r2SCAN meta-GGA gives NbMo3 (space group Cmmm) a DOS within ~0.2 eV of EF of 0.470 states/eV per atom and an average electron speed at the Fermi level of 7.307 10⁵ m/s.

r2SCAN meta-GGA gives Al2PAs (space group P-4m2) a shear modulus (VRH average) of 48.23 GPa, an E_Hill of 121.2 GPa, a stiffness matrix element C11 of 157.1 GPa, a stiffness matrix element C12 of 31.55 GPa and a stiffness matrix element C13 of 61.09 GPa.

SevenNet-l3i5 (machine-learned potential) predicts that HfTaCSi (space group R3m, rhombohedral) has a bulk modulus of 172 GPa.

GGA-PBEsol gives HfZrSnSiO8 (space group Pmmm) a cell volume per atom of 11 A^3/atom.

PBE+rVV10L gives SnZr₃Ge₄ (space group P4̄3m, cubic) a cell volume per atom of 29 A^3/atom.

GGA-PBEsol predicts that Mg₇La (space group P4/mmm, tetragonal) has a lattice constant a of 4.969 Å, a cell length c of 7.967 Å, a density of 2.608 g cm⁻³, a mean nearest-neighbour distance of 3.139 Å, a shortest center-to-vertex distance in the La coordination polyhedron of 3.282 Å and a maximum first-shell bond length around lanthanum of 3.514 Å.

r2SCAN meta-GGA gives ordered CdSe₀.₅Te₀.₅ (space group R3m, rhombohedral) a cell volume per atom of 32 A^3/atom.

Measurements on unstrained YN (Fm-3m) find a smallest direct gap of 1.45 eV (powder, optical absorption edge). GW (G0W0@PBE) gives rock-salt yttrium(III) nitride (space group Fm3̄m, cubic) (uniaxially strained by +0.8% along [110]) a computed lowest direct band-gap energy E_dir of 0.965 eV.

GGA-PBEsol gives Sc₂InGaS₆ (space group Cm, monoclinic) (biaxial ε∥ = -1%, (001) plane) a reciprocal of the direction-averaged inverse hole effective mass of 0.629 m_e, a strain energy per atom of 1.313 meV/atom and a mean biaxial stress (tension positive) of -0.918 GPa.

LAK predicts that Sr3HfZr2O9 (space group P4/mmm) (remark: doubtful: it includes the strain energy of another functional's geometry) has an E_f of -3.7 eV/atom.

GGA-PBEsol predicts that Cd3ZnSe4 (space group P-43m) has a bulk modulus of 55 GPa.

PBE+SOC predicts that Ta2WMo3 (space group Amm2) (+6.75% shear strain between [001] and [100]) has a DOS within ~0.2 eV of EF of 0.520 states/eV per atom.

DFT-LDA predicts that TiOHCl (space group Pmm2, orthorhombic) (biaxial ε∥ = -0.8%, (001) plane) has a DOS within ~0.2 eV of EF of 0.584 states/eV per atom, an average electron speed at the Fermi level of 1.832 10⁵ m/s, a spin polarisation in the vicinity of the Fermi level of -22.03 % and a largest atomic spin magnetic moment of 0.201 μ_B.

In the lab, GaAlO3 (alloy, R-3c) shows a band gap of 6.45 eV (film, XPS energy-loss onset). HSE06@PBE gives GaAlO3 (space group Imma) a computed electronic band gap of 3.8 eV.

WC gives an ultrathin sheet of cadmium diiodide (ε_biax = +2.25% in plane) (remark: without LO-TO splitting) a top zone-centre optical mode of 148 cm-1.

SevenNet-0 (machine-learned potential) predicts that BaGaBO3F2 (space group P-62c) has an E_f of -2.8 eV/atom.